Crystal; Space group; System; lab value; Theory; Result
La4PdPt3Si4; No. 5; -; -; r2SCAN; volume 22 Å³ per atom
Ti2Cu3Al; No. 194; (10-10) surface plane, 4.3 Å thick film; -; PBEsol; net moment 0.4 μB per atom
TaCo6Ge6; No. 191; -; -; r2SCAN; "lattice constant a 4.972 Å; lattice constant c 7.659 Å; density 9.826 g/cm³; mean distance to the nearest neighbour 2.424 Å; shortest distance between two atoms 2.387 Å"
Ba3Y4O9; No. 146; -; a = 6.11, c = 25.187 Å (293 K, X-ray and neutron powder diffraction); PBEsol; "lattice constant a 6.047 Å; lattice constant c 25.29 Å"